GaTa₄Se₉ (#156) | r2SCAN+rVV10 | volume: 29.5 A^3/atom
Mg6Cd2InSe9 (P1) | HSEsol | volume: 26.8 A^3/atom
MgAl₂SiC₃ (#59) | DFT-r2SCAN | volume: 11.0 A^3/atom
BiAs₃O₆ (#212) | DFT-r2SCAN | volume: 17.1 A^3/atom
CaCu2O4 (Pbcm) | DFT-HSE06 | volume: 11.5 A^3/atom
PdAg₂ (#12) | DFT-r2SCAN | volume: 16.4 A^3/atom
Ti₅Ta₂N₈ (#166) | DFT-r2SCAN | volume: 9.8 A^3/atom
BiInTe₂ (#166) | r2SCAN+rVV10 | volume: 32.9 A^3/atom
SrBi₁₂Sc₁₀HfO₃₆ (#1) | r2SCANh | volume: 13.9 A^3/atom
Ni₂PtAl₃ (#65) | DFT-r2SCAN | volume: 14.9 A^3/atom
Sc₂Hf₃ (#63) | DFT-PBEsol | volume: 22.2 A^3/atom
HfTaAl₂ (#139) | DFT-r2SCAN | volume: 17.5 A^3/atom
TiSi (#141) | DFT-r2SCAN | volume: 14.8 A^3/atom
In₄GaAs₅ (#82) | r2SCAN+rVV10 | volume: 26.9 A^3/atom
10H-SiC (P3m1) | r2SCAN+rVV10 | volume: 10.3 A^3/atom [measured: volume = 10.34 Å³/atom (diffraction)]
ZrTa₂N (#129) | DFT-r2SCAN | volume: 15.4 A^3/atom
Cs₇Fe₈Ge₁₅O₄₄(AsO₄) (#1) | r2SCAN+U | volume: 18.1 A^3/atom
In₂Se₅ (#19) | r2SCAN+rVV10 | volume: 28.5 A^3/atom
CrB-type HfAl | DFT-r2SCAN | volume: 18.8 A^3/atom
ZrTe₂ (#164) | DFT-r2SCAN | volume: 32.1 A^3/atom
Li₄ZnTeO₆ (#15) | DFT-HSE06 | volume: 9.3 A^3/atom
BaAg2SiS4 (I222) | r2SCAN+rVV10 | volume: 22.6 A^3/atom
AlB₃₁N₃₂ (#215) | DFT-r2SCAN | volume: 6.0 A^3/atom
LuScSb2 (P4/mmm) | r2SCAN+rVV10 | volume: 26.6 A^3/atom
Sc₈InS₄ (#87) | DFT-r2SCAN | volume: 20.7 A^3/atom
CaMg₃Se₄ (#123) | r2SCAN+rVV10 | volume: 21.8 A^3/atom
La₃BiO₃ (#58), spin-paired calculation | DFT-r2SCAN | volume: 22.5 A^3/atom
BiGaCl₄ (#81) | DFT-r2SCAN | volume: 36.9 A^3/atom
Ta₂O₅ (#12) | DFT-r2SCAN | volume: 13.2 A^3/atom [measured: Ta2O5 (Pmmm): volume = 12.73 Å³/atom (diffraction)]
GaVO₄ (#152) | DFT-r2SCAN | volume: 15.5 A^3/atom
Mg3ZnO4 (Pmma) | DFT-HSE06 | volume: 9.4 A^3/atom
Cs₂BaSiO₄ (#64) | DFT-r2SCAN | volume: 20.7 A^3/atom